Crystal, Space group, Case, Functional, Remark, Result, measured
B1 titanium(IV) carbide, -, "Cd_Ti defect, site fraction 1/16", r2SCAN, -, substitutional energy 7.6 eV, -
Eu2O2S, "P-3m1, trigonal", -, PBEsol, -, D(E) averaged from about 0.4 eV below to about 0.4 eV above EF 2.014 states/eV per atom; spin polarisation of the electronic states near the Fermi level 99.83 %; highest spin moment of any atom 6.099 Bohr magnetons, -
CaLa2ZrO6, "R-3, rhombohedral", -, MACE-MPA-0 (machine-learned potential), -, single-crystal elastic constant C44 44.28 GPa; ν (Hill average) 0.246; longitudinal wave velocity of the polycrystalline aggregate 5.346 km s⁻¹; transverse acoustic velocity vT in polycrystalline form 3.103 km s⁻¹; elastic Debye temperature θD 411.7 K, -
TaNi14Ga, "P4/mmm, tetragonal", -, r2SCAN+rVV10, -, D(E) averaged from about 0.4 eV below to about 0.4 eV above EF 0.950 states/eV per atom; spin polarisation of the electronic states near the Fermi level -65.44 %; highest spin moment of any atom 0.979 Bohr magnetons, -
Na2InBiI6, "R3, rhombohedral", "Si_Bi defect, site fraction 1/4", vdW-DF-C09, -, calculated largest energy gap near the Fermi level 0.936 eV; calculated energy of the lowest unoccupied state relative to the highest occupied state 0.000 eV, -
TaReS4, "P-1, triclinic", "Cl_S defect (site 3 of 4), site fraction 1/24", r2SCAN+D3(BJ), -, lattice parameter a 6.450 Å; b 6.575 Å; lattice parameter c 6.591 Å; average bond length at the dopant site (3 nearest neighbors) 2.571 Å; per-atom volume change ΔV/V0 0.507 %, -
SnS (stannous sulfide), "P2_1/m, monoclinic", "Se_S defect, site fraction 1/16", rVV10, -, substitutional energy 0.3 eV, -
InAl3P2Sb2, P3m1, "(11-20) surface, 4.2 Å film", SevenNet-l3i5 (machine-learned potential), -, surface energy γ 0.5 J m-2, -
SiP (silicon monophosphide), "R3m, rhombohedral", "2D form, 4L", rVV10, -, cleavage energy Ecl 0.4 J m-2, -
macedonite (lead(II) titanate), -, -, mBEEF, doubtful: it relaxed to a cell whose proportions differ from the given one's by over 8%, mean atomic volume 14 Å^3/atom, "volume = 12.68 Å³/atom (298 K, diffraction)"
Ni2Sn3, -, "(0001) film, about 11 Å thick", HSE12, -, vacuum work function 4.0 eV, -
ZrMnIr, "C2/m, monoclinic", "Ti_Mn defect, site fraction 1/12", r2SCAN, doubtful, total spin moment ms of the cell 2.027 Bohr magnetons, -
Ta4NbWP6, Imm2, "neutral P vacancy (next to 2 Nb, 3 Ta and 1 W), 36-atom cell", PBEsol, -, D(E) averaged from about 0.4 eV below to about 0.4 eV above EF 0.338 states/eV per atom, -
NaLi2Sb, Fm-3m, "(110) surface, 12.0 Å film", r2SCAN+rVV10, -, IP 3.9 eV, -
BiSb11Te12, "Pm, monoclinic", short dopant–dopant distance, rVV10, -, pair association energy (negative favors association) 0.000 eV, -
BeZn3Te4, I-42m, "(100) surface, 8.9 Å film", HSE06, -, surface energy γ 0.8 J m-2, -
La2Y2Sc2O9, Cm, "Ti substituting for Y (5-fold site), 1 in 4", LDA, -, total spin moment ms of the cell 1 Bohr magnetons; highest spin moment of any atom 0.333 Bohr magnetons, -
Zr2VSe6, "R-3, rhombohedral", "2D form, 1-layer-thick film", HSE06+D3(BJ), -, IP 5.7 eV, -
TiMnPd14, "P4/mmm, tetragonal", "C_i^× defect, vs. pure elements, 32 atoms/cell", PBEsol, -, formation energy E_f 0.7 eV, -
FrAsTeO6, "P312, trigonal", "Li_i^× defect, cell size N_atoms = 27", HSE06, -, calculated largest energy gap near the Fermi level 3.825 eV; calculated energy of the lowest unoccupied state relative to the highest occupied state 0.000 eV, -
BaIrGe, P4/nmm, -, BEEF-vdW, -, D(E) averaged from about 0.4 eV below to about 0.4 eV above EF 0.578 states/eV per atom, -
Co4Pt5Cu, "P4/mmm, tetragonal", -, LDA, -, D(E) averaged from about 0.4 eV below to about 0.4 eV above EF 1.181 states/eV per atom; spin polarisation of the electronic states near the Fermi level -45.52 %; highest spin moment of any atom 1.816 Bohr magnetons, -
NbCoAs(010) slab, "Pnma, orthorhombic", 3.7 Å slab, PBEsol, -, surface energy γ 2.0 J m-2, -
Ti2C, Fd-3m, "P substituting for C, 12.5% P", HSE06, -, D(E) averaged from about 0.4 eV below to about 0.4 eV above EF 0.356 states/eV per atom, -